Crystal & Symmetry & System & Method & Remark & Calculated min. direct gap [eV] & measured \\
\hline
Sn2PbBaO6 & P4/mmm, #123 & - & HSE06@PBE & - & 3.636 & - \\
alpha-quartz-type AlPO4 & - & at 10 GPa & r2SCANh & - & 7.947 & - \\
YInAlN3 & Imm2 & - & DFT-LDA & - & 1.319 & - \\
CdI2-type HfSe2 & - & - & vdW-DF-cx & - & 1.355 & smallest direct gap = 2.02 eV (1T, reflectivity) \\
Ag2H2OTe & Pm, #6 & - & hybrid DFT (HSE06) & doubtful: the step to a band edge, which was taken from another method's bands, may not hold here & 0.817 & - \\
cubic SnCaO3 & - & at 10 GPa & GW (G0W0 from PBE) & - & 5.326 & - \\
Ge3Si3N8 & P-6 & - & PBE0 & - & 5.424 & - \\
ScInO3 & R-3, #148 & - & HSEsol & - & 4.981 & - \\
calcite-type InBO3 & R-3c, #167 & - & HSE06@PBE & - & 5.187 & - \\
ZnAl6SiN8 & Pm & -0.75% biaxial strain in the (010) plane & HSE06@PBE & - & 5.247 & - \\
Ge2ZrSnO6 & R3m & +2% biaxial strain in the (10-10) plane, other dimensions held & DFT-LDA & - & 2.525 & - \\
Cs2BrI & P4/mmm, #123 & under biaxial strain of -1.5% in the (001) plane, other dimensions fixed & DFT (PBE) & - & 3.798 & - \\
GeSi5N8 & Pm, #6 & (001) in-plane biaxial strain of +1.6% & GLLB-SC & - & 6.274 & - \\
spinel Sn3N4 & - & - & DFT (r2SCAN) & - & 0.936 & band gap = 1.6 eV (powder, soft X-ray absorption and emission spectroscopy) \\
H2SeO4 & P212121, #19 & - & HSE06@PBE & - & 5.727 & - \\
ZnSnMg2O4 & I4mm, #107 & - & DFT (PBEsol) & - & 2.254 & - \\